Calculated properties

r2SCAN+U with the RPA's correction predicts that a neutral vanadium monovacancy (v(V)) in VAl2O4 in P4122 has a RPA-corrected vanadium vacancy formation energy of 0.21 eV. r2SCAN+rVV10 predicts that the (001) surface of HfTe3 in P21/m has a work function φ of 5.04 eV. DFT-r2SCAN predicts that Al10Zn6B in R3m has a formation energy of 0.11 eV per atom. DFT-r2SCAN predicts that AlBeNd3S7 in P63 (remark: 4f moments left out) has a magnetization M of 0.00 μB per atom. DFT-r2SCAN gives Pd5Mn2I in P-4m2 a formation energy of -0.36 eV per atom. DFT-r2SCAN predicts that Ti4Sc4N7 in R3m has a bulk elastic modulus of 226 GPa. DFT-HSE06 predicts that beryllium silicon nitride in Pmc21 has a HSE06 conduction-band complexity factor of 1.1, a HSE06 electron effective mass along the lightest direction of 0.43 m_0, a me* (HSE06, heaviest direction) of 0.46 m_0, a HSE06 minimum direct CB1–CB2 splitting near the CBM of 0.04 eV, an assured Fermi surface complexity factor for electrons from HSE06 of 1.1 and an assured HSE06 electron DOS effective mass of 0.47 m_0. DFT-r2SCAN gives MgTi3O7 in P-1 a formation energy of -3.28 eV per atom. r2SCAN+rVV10 gives AlCd2AgS4 in Pmn21 a ρ_calc of 4.41 g/cm^3, a decomposition energy (negative if stable) of -2 meV atom⁻¹ and an E_coh of 3.58 eV per atom. r2SCAN+U+rVV10 gives CsNi2GeO7As in R-3 a magnetization M of 0.00 μB per atom. DFT-r2SCAN predicts that LiMgAl3TiSi2O12 in P21 has a formation energy of -3.12 eV per atom. DFT-r2SCAN predicts that Mn4N3 in I4/mmm has a V/N of 10.1 Å^3/atom. r2SCAN+U predicts that Ba4Cu3O6Se in Im-3m has a bulk elastic modulus of 97 GPa. DFT-r2SCAN predicts that clinopyroxene MgGeO3 in C2/c has a STH binding energy of 0.70 eV and an energy of the self-trapped hole level above the valence band maximum of 2.00 eV. DFT-r2SCAN gives a neutral C monovacancy (V(C)) in ZrUC2 in Fd-3m (carbon chemical potential at its upper limit) a formation energy E_f of 1.88 eV. r2SCAN+rVV10 predicts that Ru2Ba5O9I2 in R-3m has a maximum atomic magnetic moment μ_max of 1.39 μB, a magnetization of 0.00 T and a min(E_non-FM) − EFM of -82 meV per magnetic atom. r2SCAN+rVV10 gives Ba2Sr3Sb3 in P63/mcm (face: (0 0 1)) an average surface energy γ_avg of the Wulff particle of 0.62 J m⁻², a fraction of the Wulff shape covered by the predominant {hkl} family of 33 %, a flatness of the minimum-surface-energy crystal shape of 1.36, a crystal elongation from the Wulff construction of 1, a particle sphericity from the Wulff construction of 0.96 and an E_f of a 5 nm nanoparticle of -1.029 eV per atom. DFT-r2SCAN predicts that IrBaSi3 (100) in I4mm has a work function φ of 3.41 eV. DD-r2SCANH predicts that YSmO2Br2 in Pmma (remark: 4f levels left out) has a minimum direct energy gap less the fundamental gap with the dielectric-dependent hybrid DD-r²SCANH of 0.00 eV. DFT-r2SCAN predicts that Ti3Sc3N5 in Pmmm has an elastic shear modulus of 139 GPa and a modulus of elasticity in tension of 343 GPa. a hybrid's calculation of manganese's light (HSE06 ΔSCF on r2SCAN+U's structure, scaled to measurement) gives MgBeF4 in I41/amd a photon energy of Mn(II) emission of 2.42 eV. DFT-r2SCAN predicts that the (310) surface of spinel LiTi2O4 in Fd-3m has a surface energy per unit area of 1.31 J m⁻². DFT-r2SCAN gives GaZn2Co5Si2 in P4mm a magnetization M of 0.00 μB per atom. G0W0@HSE06 gives β-InSe in P63/mmc (start: HSE06) a smallest direct quasiparticle gap from G0W0 on top of HSE06 of 1.23 eV and an excess of the smallest direct quasiparticle bandgap over the fundamental one in one-shot GW from HSE06 of 0.00 eV. In the lab, it shows a band gap of 1.34 eV (single crystal, 17 K, optical absorption edge).